Calculated properties

Experiment gives CaCO3 (R-3c) a = 4.99, c = 17.002 Å (trigonal). We ran DFT (r2SCAN) on calcite CaCO3 and found that its lattice constant a is 5.003 angstrom and its c lattice constant is 16.970 angstrom.
Experimentally, PdS (P42/m) has a = 6.43, c = 6.63 Å (tetragonal). We ran r2SCAN+rVV10 on vysotskite (PdS) and found that its lattice constant a is 6.447 angstrom and its c lattice constant is 6.613 angstrom.
In the lab, YTiO3 (Pnma) shows a = 5.69, b = 7.583, c = 5.318 Å (127 K, diffraction, on the paper's own axes). We ran PBE0 on perovskite YTiO3 (space group Pnma, No. 62) and found that its lattice constant a is 5.700 angstrom, its cell length b is 7.590 angstrom and its c lattice constant is 5.318 angstrom.
When CdCl2 (R-3m) is measured, a = 3.854 Å (CdCl2 type). When rhombohedral CdCl2 (space group R-3m, No. 166) is calculated with r2SCAN+rVV10, the lattice constant a is 3.833 angstrom and the c lattice constant is 17.451 angstrom.
When BaHgS2 (Pmc21) is measured, a = 4.217, b = 14.409, c = 7.335 Å (296 K, diffraction, on the paper's own axes). When orthorhombic BaHgS2 (space group Pmc21, No. 26) is calculated with PBE+D3, the lattice constant a is 4.203 angstrom, the cell length b is 14.342 angstrom and the c lattice constant is 7.320 angstrom.
When monoclinic TeCl4 (space group C2/c, No. 15) is calculated with LAK, the lattice constant a is 16.902 angstrom, the cell length b is 10.526 angstrom, the c lattice constant is 15.119 angstrom and the β angle is 116.75 deg.
Experiment gives CuSbS2 (Pnma) a = 6.016, b = 3.797, c = 14.499 Å (powder XRD, on the paper's own axes). When chalcostibite CuSbS2 is calculated with r2SCAN0, the lattice constant a is 6.051 angstrom, the cell length b is 3.786 angstrom and the c lattice constant is 14.684 angstrom.
Experimentally, PdTe2 (P-3m1) has a = 4.037, c = 5.126 Å (Cd(OH)2 type, 293 K, X-ray powder diffraction). When trigonal PdTe2 (space group P-3m1, No. 164) is calculated with rev-vdW-DF2, the lattice constant a is 4.076 angstrom and the c lattice constant is 5.156 angstrom.
Experimentally, Ba3MgTa2O9 (P-3m1) has a = 5.774, c = 7.094 Å (diffraction). We ran DFT (PBEsol) on trigonal Ba3MgTa2O9 (space group P-3m1, No. 164) and found that its lattice constant a is 5.754 angstrom and its c lattice constant is 7.071 angstrom.
In experiments on ZrI3 (Pmmn), a = 6.679, b = 12.594, c = 7.292 Å (293 K, diffraction, on the paper's own axes). When orthorhombic ZrI3 (space group Pmmn, No. 59) is calculated with HSE06+D3, the lattice constant a is 6.544 angstrom, the cell length b is 12.296 angstrom and the c lattice constant is 7.104 angstrom.
As measured, MnV2O4 (Fd-3m) has a = 8.522 Å (cubic spinel, 298 K). When vuorelainenite (MnV2O4) is calculated with r2SCANh, the lattice constant a is 8.490 angstrom.
As measured, Ba2Cu3O4Cl2 (I4/mmm) has a = 5.517, c = 13.808 Å (diffraction). When tetragonal Ba2Cu3O4Cl2 (space group I4/mmm, No. 139) is calculated with r2SCANh, the lattice constant a is 5.491 angstrom and the c lattice constant is 14.098 angstrom.